First-principles data

[GGA-PBEsol] hexagonal CoSe [P6₃/mmc]: density ρ = 8.176 g/cc, mean nearest-neighbor separation = 2.419 Å, unit-cell edge length a = 3.559 Å, length of lattice vector c = 5.108 Å, average of the 6 shortest interatomic distances from the Co site = 2.419 Å; vs experiment: density = 7.65 g/cm³ (288 to 298 K), a = 3.613, c = 5.3 Å (B8_1)
[MACE-MPA-0 (machine-learned potential)] cubic LiCdPtSn [F4̄3m]: GH = 22.17 GPa, Young's modulus (Voigt–Reuss–Hill average) = 61.05 GPa, elastic stiffness constant C11 = 93.51 GPa, elastic stiffness constant C12 = 77.34 GPa, elastic stiffness constant C44 = 42.32 GPa, νH = 0.377
[LDA] Mo3Ru3P2 [Pm], at 2 GPa: theoretical energy gap = 0.00 eV
[SevenNet-l3i5 (machine-learned potential)] orthorhombic LaHfNO₂ [I2₁2₁2₁]: V/N = 14.1 Å³/atom
[GGA-PBE] orthorhombic Au₂PbPSb [Amm2], ε_biax = +1.5% in the (001) plane: maximum first-shell Sb–neighbour separation r_max = 2.623 Å, ε⊥ (normal to the (001) plane) = -1.012 %
[PET-OMat-S (machine-learned potential)] cubic Pt₃Au [Pm3̄m]: V/N = 16.1 Å³/atom
[optB88-vdW] monoclinic SnGe₃S₂Se₂ [Pm], ε_biax = +1.6% in the (001) plane: E_strain = 3.064 meV atom⁻¹, mean biaxial stress (tension positive) = 1.185 GPa
[r²SCAN] face-centered cubic Pt: elastic stiffness constant C44 = 57.71 GPa; vs experiment: C44 = 76.5 GPa (single crystal, 300 K)
[SevenNet-l3i5 (machine-learned potential)] Pb2SnTiO6 [R3m] (remark: without LO-TO splitting): highest-frequency Γ mode without LO–TO splitting = 736 cm^-1
[r²SCAN] Au [Fm-3m], at 7.5 GPa: V/N = 16.8 Å³/atom; vs experiment: Au (Fm-3m) at ambient pressure: volume = 16.88 Å³/atom (293 K, diffraction)
[GGA-PBEsol] Ru2CoNi [P-6m2]: magnetic moment = 0.20 μB per atom
[r2SCAN+rVV10] orthorhombic Sn₂SeTe [Pmn2₁]: harmonic mean of the directional hole effective masses = 0.192 m_0